Simulation summary

Compound, Symmetry, System, Theory, Remark, Result, expt.
spinel Cu2GeO4, I41/amd, -, r2SCAN+U, -, largest atomic moment 0.71 μB; magnetisation 0.00 T; lead of parallel spins over the best other order -13 meV per magnetic atom, "ordered moment 0.89 μB (for Cu, roughly, at 2 K, by neutron diffraction, on a powder)"
hexagonal intermetallic MnIrGa, P63/mmc, -, DFT (r2SCAN), -, density 12.19 g/cm³; energy above competing phases 23 meV/atom; cohesive energy 4.84 eV/atom; states at Fermi level 0.41 per eV per atom, -
monoclinic intermetallic Ni6Ir, C2/c, -, DFT (r2SCAN), -, formation energy -0.01 eV per atom, -
orthorhombic strontium erbium silver silicide SrErAgSi3, Fmmm, -, hybrid DFT (HSE06), 4f levels left out, computed band gap 0.00 eV, -
orthorhombic intermetallic V3Tc2MnRu2, Fmmm, -, r2SCAN+rVV10, -, net magnetic moment 0.45 μB per atom, -
orthorhombic vanadium tungsten oxide V2WO7, Imm2, -, r2SCAN+U+rVV10, -, formation energy -2.30 eV per atom, -
Fe2AlGe, I4/mmm, (100) surface, DFT (r2SCAN), -, work function 4.50 eV, -
monoclinic magnesium nickel phosphide MgNi3P2, C2/m, Li interstitial (Li_i), DFT (r2SCAN), -, binding energy of one added Li atom -0.78 eV; voltage for one added Li atom -0.78 V; volume that one added Li atom takes up 9.3 Å³; change of the cell's net moment with one Li atom added 0.00 μB, -
orthorhombic Ti4B2N, Pmn21, -, DFT (r2SCAN), -, formation energy -1.12 eV per atom, -
monoclinic Cs4Cu6PdHfF22, C2/m, -, "a learned potential, on a structure that the potential relaxed and DFT didn't", -, "volume by a learned potential, on a structure that it relaxed and DFT didn't 16.38 Å³ per atom; formation energy by a learned potential, on a structure that it relaxed and DFT didn't -2.443 eV per atom; energy above rivals by a learned potential, on a structure that it relaxed and DFT didn't 3 meV per atom", -
TlInSe2, I4/mcm, -, HSE06+D3, -, bulk modulus in HSE06 34 GPa; shear modulus in HSE06 19 GPa; Young's modulus in HSE06 47 GPa; mean sound speed 1.76 km/s; shear modulus of the softest plane and direction 15.1 GPa, -
hexagonal tungsten nickel phosphide WNiP, P-62m, anion: P, DFT (r2SCAN), -, energy of hydrolysis to PH3 0.05 eV per H₂O, -
Ir2AsO5, C2/m, -, r2SCAN+rVV10, the magnetic order is undecided, net magnetic moment 0.01 μB per atom, -
tetragonal intermetallic MnCoGa, I-4m2, -, DFT (r2SCAN), -, lead of parallel spins over the best other order -185 meV per magnetic atom, -
PtV2Te3, C2/m, -, r2SCAN+rVV10, -, computed band gap 0.00 eV, -
hexagonal gadolinium bismuth oxide GdBiO3, P63cm, -, hybrid DFT (HSE06), -, computed least direct gap 3.13 eV, "GdBiO3 (fluorite-type cubic, Fm-3m): band gap 2.25 eV (powder, UV-Vis diffuse reflectance)"
Mn4Rh3Pt, I4/mmm, -, r2SCAN+rVV10, -, formation energy -0.50 eV per atom, -
tetragonal lithium aluminum tin selenide LiAlSnSe4, I-4, -, HSEsol, -, formation energy -0.86 eV per atom, -
cubic barium beryllium silicide Ba4Be3Si20, Pm-3n, -, DFT (r2SCAN), -, volume 20.1 Å³ per atom, -
ZnBe2Se3, Cc, -, r2SCAN+rVV10, -, computed least direct gap 3.32 eV, -
orthorhombic strontium copper cobalt nitride Sr2Cu3Co2N3, Cmcm, -, DFT (r2SCAN), -, net magnetic moment 0.00 μB per atom, -
CSe2, Cmce, no spin, r2SCAN+rVV10, -, density 3.33 g/cm³; cohesive energy 3.67 eV/atom, -
hexagonal calcium iron ruthenium oxide CaFeRuO4, P63mc, -, r2SCAN+U, -, volume 11.6 Å³ per atom, -
rhombohedral tin germanide SnGe, R-3m, -, DFT (r2SCAN), -, net magnetic moment 0.00 μB per atom, -